First-principles data

Q: What does HSE06+D3(BJ) give for YSc2GaN4 (space group R3m) (on the lattice of YSc2InN4)?
A: The calculated smallest direct gap is 2.651 eV.

Task: estimate the PBE0 result for barium titanium tin oxide (Ba2TiSnO6) (space group Fm-3m, no. 225).
Answer: calculated smallest direct gap 5.401 eV

Q: What does PBEsol give for calcium lanthanum tantalum oxide (Ca2LaTaO6) (space group Pmm2, no. 25)?
A: The calculated smallest direct gap is 2.588 eV.

Task: estimate the HSE06@PBE result for gallium aluminum oxide (GaAlO3) (space group I4/mcm, no. 140) (at a pressure of 16 GPa).
Answer: calculated smallest direct gap 1.834 eV
In experiments on GaAlO3 (alloy, R-3c), the band gap is 6.45 eV (film, XPS energy-loss onset).

Task: estimate the PBE+D3(BJ) result for SnNCl (space group P3m1, no. 156) (-1% [1-100] uniaxial strain).
Answer: calculated smallest direct gap 0.853 eV

Task: estimate the PBE result for C5Si (space group P3m1, no. 156).
Answer: calculated smallest direct gap 3.354 eV

Q: What does HSE06 give for yttrium aluminum indium nitride (YAl3In2N6) (space group P3m1, no. 156)?
A: The calculated smallest direct gap is 2.783 eV.

Task: estimate the r2SCAN result for lithium tantalum vanadium sulfide (Li2TaVS6) (space group R3, no. 146).
Answer: calculated smallest direct gap 0.584 eV

Q: What does LAK give for TiF2Br2 (space group Cmmm) (+1.6% biaxial strain in the (010) plane)?
A: The calculated smallest direct gap is 1.026 eV.

Q: What does HSE06 give for Ca2SiCO6 (space group R32, no. 155)?
A: The calculated smallest direct gap is 5.809 eV.

Q: What does GW (G0W0@PBE) give for magnesium zinc oxide (MgZn3O4) (space group Pmm2, no. 25) (+1.6% [100] uniaxial strain)?
A: The calculated smallest direct gap is 2.380 eV.
Measurements on Mg0.25Zn0.75O (alloy, wurtzite, P63mc) find a band gap of 3.8 eV (film, 300 K, optical absorption).

Task: estimate the PBE result for an ultrathin sheet of vanadium rhenium sulfide (VReS4).
Answer: calculated smallest direct gap 1.313 eV